Crystal, Space group, System, experiment, Method, Remark, Highest phonon wavenumber at q = 0 (without LO–TO splitting) [1/cm]
PtRhB2, I-4m2, pressurized to 4.5 GPa, -, r2SCAN, without LO-TO splitting, 841
SiS2, Pna21, -, "SiS2 (bulk chain structure of edge-sharing tetrahedra, Ibam): highest zone-centre phonon = 630 cm⁻¹ (Raman)", HISS, without LO-TO splitting, 601
B19 MoIr, -, (001)-plane biaxial strain: -2%, -, PBEsol, without LO-TO splitting, 230
monoclinic wolframite-type copper tungstate, P2/c, -, "CuWO4 (P-1): highest zone-centre phonon = 905.9 cm⁻¹ (single crystal, Raman scattering)", r2SCAN, not the ground state; without LO-TO splitting, 911
Zr4InO2Se, P-6m2, -, -, SevenNet-0 (machine-learned potential), without LO-TO splitting, 413
NiCuSb2, P-3m1, +1% biaxial strain in the (11-20) plane, -, CHGNet 0.3.0 (machine-learned potential), without LO-TO splitting, 165
Ta6IrPd, I4/mmm, -, -, PET-OMat-S (machine-learned potential), without LO-TO splitting, 175
K2YTlI6, R3, -, -, PBEsol, without LO-TO splitting, 153
K2Li2SrP2, R-3m, -, -, PBEsol, without LO-TO splitting, 367
RbCsMgBrCl3, I4mm, (001)-plane biaxial strain: +2%, -, HSE06, without LO-TO splitting, 277
Ag2BiGaSe4, I-4, -, -, LDA, without LO-TO splitting, 237
YCoAl2, Cmcm, under uniaxial strain of +1.5% in the [100] direction, -, HSE06, without LO-TO splitting, 343
sodium metaborate, C2/c, lattice fixed to that of AgBO2, -, r2SCAN+D3(BJ), without LO-TO splitting, 1256
delta-titanium nitride, -, -, -, MEAM (force field), without LO-TO splitting, 545
Sn2Cd3STe4, R3m, -, -, PET-OMAD-S (machine-learned potential), without LO-TO splitting, 223
AuSn, Pnma, -, -, HISS, without LO-TO splitting, 142